First-principles data

| Compound | Symmetry | Case | Functional | Remark | Result | experiment |
|---|---|---|---|---|---|---|
| GaB₃As₃Sb | P3m1 | - | DFT-PBEsol | - | K_0 104 GPa | - |
| KSrP | F-43m | - | DFT (LDA) | - | formation energy -0.72 eV/atom | - |
| Co₂Al₂PbSi | Imma | - | DFT-r2SCAN | without LO-TO splitting | top zone-centre optical mode 399 cm⁻¹ | - |
| MgHfRh₄Zn₂ | P4/mmm | - | DFT-r2SCAN | - | formation energy -0.72 eV/atom | - |
| MnGaGe | P4/nmm | ε_[100] = -1.6%, uniaxial | DFT-HSE06 | doubtful | minimum optical phonon frequency ω_min at the Γ point (imaginary modes negative) 80.81 cm⁻¹ | - |
| In₃GaPSb₃ | Pm | - | DFT-r2SCAN | - | a 7.688 Å; lattice constant b 4.450 Å; lattice constant c 7.729 Å; density ρ 5.401 g/cm³; mean nearest-neighbour (NN) spacing 2.633 Å; conventional unit cell angle β 109.6 deg | - |
| LaFeF₆ | Fm-3m | +1.6% equibiaxial strain in (110), other strain components zero | DFT-PBEsol | - | minimum optical phonon frequency ω_min at the Γ point (imaginary modes negative) 53.41 cm⁻¹ | - |
| Pd2AlSn3 | Pn-3m | - | PET-OMat-S (machine-learned potential) | - | highest phonon frequency at q = 0 for the cell used in the calculation 178.3 cm⁻¹; ΔE_mix vs. Fm-3m PdAl₂ and Fm-3m PdSn₂ 23.32 meV per atom | - |
| Al₆P₂As₃Sb | P-4m2 | - | DFT (LDA) | - | calculated minimum vertical band gap 0.988 eV | - |
| YLuCu2Te4 | P2/m | - | RS-DDH+SOC | - | calculated energy gap 0.49 eV | - |
| SrAgAsO₄ | Cmcm | lattice parameters set to CaAgAsO₄ values | vdW-DF-cx | - | calculated energy gap 1.18 eV | - |
| AgAuSn8 | C222 | -1% biaxial strain in the (100) plane | DFT-r2SCAN | - | a 6.546 Å; lattice constant b 12.03 Å; lattice constant c 6.447 Å; density ρ 8.206 g/cm³; mean nearest-neighbour (NN) spacing 2.891 Å; shortest Au–neighbor distance in the first coordination shell 2.886 Å | - |
| Sr₂CuO₄ | I4/mmm | under 8 GPa pressure | DFT-r2SCAN | - | ΔV/V_0 -5.637 % | - |
| TiRh5 | Cmmm | +1% uniaxial strain along [001] | PET-MAD-S 1.6 (machine-learned potential) | - | V/N 14.0 A^3/atom | - |
| cubic KTaO₃ | - | ε_[001] = -2.4%, uniaxial | GW (G0W0@PBE) | - | calculated energy gap 3.39 eV | unstrained KTaO3 (perovskite, Pm-3m): band gap 3.5 eV (approximate) |
| ScNbO₄ | C2/c | lattice parameters set to LuNbO₄ values | DFT-PBEsol | - | calculated minimum vertical band gap 3.407 eV | ScNbO4 (P2/c): optical gap 4.8 eV (from a fit with excitons, not a Tauc plot, at room temperature, by diffuse reflectance, on a powder) |